Formula  Symmetry  Case  Theory  Remark  Result  experiment
TiNbO₄  I-4m2  shear strain of +2.25% between the [100] and [001] directions  SCAN  -  density of states within about 0.2 eV of the Fermi level 0.432 states/eV per atom; spin polarisation near the Fermi level 74.41 %; largest spin moment on one atom 0.473 μB  -
PbCd₂Te₃  Imm2  -  SevenNet-l3i5 (machine-learned potential)  without LO-TO splitting  top optical phonon 134 cm⁻¹  -
diamond cubic Si  Fd-3m  -  PBE  without LO-TO splitting  top optical phonon 500 cm⁻¹  highest zone-centre phonon 521 cm⁻¹ (at room temperature, by Raman spectroscopy)
TiNbB₂  P4/mmm  -  PET-MAD-S 1.6 (machine-learned potential)  -  bulk modulus 191 GPa  -